First-principles data

* monoclinic RuPSe [P2₁/c, No. 14], at 3 GPa: DFT-r2SCAN cell volume per atom 16.1 Å³ per atom
* triclinic W₂PbSnS₈ [P1, No. 1]: rVV10 bulk modulus K 29 GPa
* orthorhombic RbCsSbF₅ [Amm2, No. 38]: PET-MAD-S 1.6 (machine-learned potential) bulk modulus K 23 GPa
* trigonal PtV₂S₂Se₄ [P3m1, No. 156]: r2SCAN+rVV10 cell volume per atom 20.0 Å³ per atom
* trigonal MgCa₂Te₃ [P-3m1, No. 164]: DFT-r2SCAN ρ 4.433 g/cm^3, average nearest-neighbour interatomic distance 3.093 Å, a-axis length 4.409 Å, length of lattice vector c 10.84 Å, average Te-site bond length (6 nearest neighbors) 3.123 Å
* tetragonal CrSi₂ [P4/mmm, No. 123]: DFT-HSE06 (remark: not the ground state) lowest zone-center optical phonon frequency (negative if imaginary) 201.2 cm^-1
* Pb2Ge3 [R-3m]: DFT-r2SCAN formation enthalpy 0.20 eV/atom
* corundum-type V₂O₃ [R-3c, No. 167], +1.6% uniaxial strain along [0001]: DFT-PBEsol (remark: doubtful) cell volume per atom 9.4 Å³ per atom [experiment: unstrained V2O3 (R-3c): volume 9.86 Å³/atom (diffraction)]
* hexagonal diamond Si, +2% biaxial strain in the (11-20) plane: DFT-r2SCAN lowest zone-center optical phonon frequency (negative if imaginary) 115.8 cm^-1
* tetragonal RuCo₂Si₂ [I4/mmm, No. 139]: DFT-r2SCAN near-Fermi-level density of states (DOS, window half-width ≈ 0.2 eV) 1.134 states/eV per atom
* tetragonal ordered ZnS₀.₂₅Se₀.₅Te₀.₂₅ [I-42m, No. 121], -2% uniaxial strain along [001]: PET-OMAD-S (machine-learned potential) cell volume per atom 22.7 Å³ per atom
* tetragonal SnPdCa₂ [P4/mmm, No. 123]: DFT-HSE06 theoretical band gap 0.00 eV